Computed values

DFT-PBEsol gives LuNi2B2C (lutetium nickel borocarbide) (#139) an unscreened plasma energy averaged over polarisation directions of 4.688 eV, a Drude plasma frequency for light polarized in the basal plane of 4.767 eV, a Drude ħω_p (c-axis component) of 4.527 eV, a direction-averaged ρλ of 9.677 10⁻¹⁶ Ω m², a ρ0λ within the basal plane of 9.526 10⁻¹⁶ Ω m² and a bulk resistivity × MFP, c direction of 9.994 10⁻¹⁶ Ω m². Experiment gives it a plasma energy of 4 eV (single crystal), a plasma energy of 3.3 eV (in the basal plane, infrared reflectance) and a plasma energy of 4 eV (quoted from Bommeli et al. 1997). DFT-r2SCAN predicts that Ni (Fm-3m) (no spin) has an unscreened plasma energy averaged over polarisation directions of 6.537 eV, a direction-averaged ρλ of 3.270 10⁻¹⁶ Ω m² and a total energy relative to the FM-initialised calculation of 115.0 meV per Ni atom. In experiments on Ni (Fm-3m), the plasma energy is 4.88 eV (Drude fit by eye to infrared optical constants) and the product of resistivity and mean free path is 18.3 10⁻¹⁶ Ω m² (film, 295 K, by Fuchs' model, Fuchs-Sondheimer fit of resistivity against thickness). DFT-PBE gives L12 Ga3Sc an unscreened plasma energy averaged over polarisation directions of 6.937 eV and a direction-averaged ρλ of 8.820 10⁻¹⁶ Ω m². DFT-PBEsol predicts that In3N2P (#156) (remark: doubtful) has an unscreened plasma energy averaged over polarisation directions of 1.807 eV, a Drude ħω_p (c-axis component) of 1.291 eV and a bulk resistivity × MFP, c direction of 123.8 10⁻¹⁶ Ω m². DFT-PBEsol gives Pb3Na (#221) an unscreened plasma energy averaged over polarisation directions of 7.321 eV and a direction-averaged ρλ of 9.578 10⁻¹⁶ Ω m². DFT-PBE gives PbY3C (#221) (on the lattice of La3PbC) an unscreened plasma energy averaged over polarisation directions of 2.883 eV, a direction-averaged ρλ of 23.18 10⁻¹⁶ Ω m², a Poisson's ratio (Hill) of 0.101, a longitudinal sound velocity vl (polycrystalline) of 3.643 km/s, a polycrystalline transverse sound velocity of 2.427 km/s and a Debye temperature ΘD from the average sound velocity of 257.7 K. DFT-PBE gives Au4Ti (#87) an unscreened plasma energy averaged over polarisation directions of 2.543 eV, a Drude plasma frequency for light polarized in the basal plane of 2.347 eV, a Drude ħω_p (c-axis component) of 2.895 eV, a direction-averaged ρλ of 26.59 10⁻¹⁶ Ω m², a ρ0λ within the basal plane of 30.96 10⁻¹⁶ Ω m² and a bulk resistivity × MFP, c direction of 20.73 10⁻¹⁶ Ω m². DFT-PBEsol predicts that Nb2VCN2 (#5) (on the lattice of TaNb2CN2) (remark: doubtful) has an unscreened plasma energy averaged over polarisation directions of 3.589 eV.